First-principles data

When Na5InGe2 (space group P2_1/m, #11) is calculated with GGA-PBEsol, the atomic volume is 27.6 A^3/atom.

When SnSTe (space group P3m1, #156) is calculated with vdW-DF-cx, the atomic volume is 26.3 A^3/atom.

When Sr2SeSO6 (space group Pm, #6) is calculated with MACE-MPA-0 (machine-learned potential), the atomic volume is 15.5 A^3/atom.

When ordered Hf0.5Zr0.5O2 (space group P-4m2, #115) ((001) biaxial strain, ε = +1%) is calculated with SevenNet-0+D3(BJ) (machine-learned potential), the atomic volume is 11.4 A^3/atom.

We ran GGA-PBE on ScInGaAlO6 (space group R3, #146) ((0001) biaxial strain, ε = -3%) and found that its atomic volume is 10.4 A^3/atom.

We ran PET-MAD-S 1.6 (machine-learned potential) on W2IrPt (space group Pmm2) and found that its atomic volume is 15.1 A^3/atom.

We ran PET-OMat-S+D3(BJ) (machine-learned potential) on ordered Ge0.5Si0.5O2 (space group Cmmm, #65) ((001) biaxial strain, ε = +3%) and found that its atomic volume is 9.1 A^3/atom.

We ran GGA-PBE on BaAl2HfO6 (space group R32, #155) and found that its atomic volume is 11.2 A^3/atom.

We ran PBE+U on AgV5O8 (space group Pmna, #53) and found that its atomic volume is 11.9 A^3/atom.

When FeNiB2 (space group Amm2) (+0.75% uniaxial strain along [100]) is calculated with PET-OMat-S (machine-learned potential), the atomic volume is 8.0 A^3/atom.

We ran MACE-MPA-0 (machine-learned potential) on ordered Ta0.2Nb0.8As (space group C2/m, #12) and found that its atomic volume is 18.2 A^3/atom.

We ran rigid-ion Morse (force field) on cubic perovskite strontium stannate (under uniaxial strain of -2% in the [001] direction) and found that its atomic volume is 13.3 A^3/atom. As measured, unstrained SrSnO3 (Pnma) has a volume of 13.07 Å³/atom (diffraction).

We ran PET-MAD-S 1.6 (machine-learned potential) on MoNbAg2Al4 (space group Pmm2, #25) ((100) biaxial strain, ε = -1.6%) and found that its atomic volume is 15.7 A^3/atom.

We ran GGA-PBE on Co4Zr2Si5 (space group Ibam, #72) and found that its atomic volume is 13.4 A^3/atom.

We ran DFT-LDA on titanium orthosilicate (TiSiO4) (space group Cmmm, #65) ((010) biaxial strain, ε = +1.6%) and found that its atomic volume is 9.2 A^3/atom.

We ran GGA-PBE on rock-salt GaN (space group Fm-3m) (-4.5% biaxial strain in the (001) plane) and found that its atomic volume is 9.4 A^3/atom. In experiments on unstrained GaN (P63mc), the volume is 11.52 Å³/atom (diffraction).

We ran PET-OMAD-S (machine-learned potential) on ordered Cd0.4Zn0.6S0.8Se0.2 (space group R3m, #160) and found that its atomic volume is 22.0 A^3/atom.

When Sr2CaTi2O7 (space group I4mm, #107) is calculated with MACE-MPA-0 (machine-learned potential), the atomic volume is 12.9 A^3/atom.

We ran GGA-PBEsol on Pb2MnS3 (space group C2/m, #12) and found that its atomic volume is 22.2 A^3/atom.

We ran DFT-LDA on chromium nitride (CrN) (space group I4/mmm, #139) ((001) biaxial strain, ε = -2.4%) and found that its atomic volume is 7.8 A^3/atom. Experiment gives unstrained CrN (Fm-3m) a volume of 8.92 Å³/atom (diffraction).

When HfTi5N6 (space group C2/m, #12) (under uniaxial strain of -1.6% in the [100] direction) is calculated with GGA-PBEsol, the atomic volume is 9.6 A^3/atom.

When Al2SiO5 (space group C2/c, #15) is calculated with GGA-PBEsol, the atomic volume is 8.5 A^3/atom. Experimentally, Al2SiO5 (P-1) has a volume of 9.19 Å³/atom (diffraction).

When Rh3Si2 (space group P-3m1) is calculated with MACE-MPA-0 (machine-learned potential), the atomic volume is 14.1 A^3/atom.

When RhCu (space group P-6m2, #187) ((0001) biaxial strain, ε = +2%) is calculated with SCAN, the atomic volume is 13.0 A^3/atom.

We ran GFN1-xTB (tight binding) on TaW3Se8 (space group Pmm2, #25) ((010) biaxial strain, ε = +3%) and found that its atomic volume is 19.5 A^3/atom.

When GaAlNP (space group Cm) (-3% biaxial strain in the (010) plane) is calculated with GGA-PBEsol, the atomic volume is 14.4 A^3/atom.

When CoSO4 (space group Cmcm) (+1.2% biaxial strain in the (100) plane) is calculated with SevenNet-0 (machine-learned potential), the atomic volume is 11.7 A^3/atom. Experimentally, unstrained CoSO4 (Pnma) has a volume of 11.45 Å³/atom (diffraction).

When HfNb3Se8 (space group P-4m2) (at 1 GPa) is calculated with PET-MAD-S 1.6 (machine-learned potential), the atomic volume is 22.2 A^3/atom.

We ran PBEsol+D3(BJ) on cubic cesium germanium iodide and found that its atomic volume is 37.8 A^3/atom. In the lab, CsGeI3 (R3m) shows a volume of 42.79 Å³/atom (293 K, diffraction).

We ran GGA-PBEsol on CdTiO2Se (space group P4/mmm, #123) and found that its atomic volume is 15.5 A^3/atom.

When ordered Ba0.5Ca0.5HfO3 (space group P4/mmm, #123) is calculated with r²SCAN, the atomic volume is 14.1 A^3/atom.

When beta-silicon nitride (space group P6_3/m, #176) (P = 9 GPa) is calculated with GGA-PBEsol, the atomic volume is 10.2 A^3/atom. Experimentally, Si3N4 (P63/m) at ambient pressure has a volume of 10.39 Å³/atom (200 K, diffraction).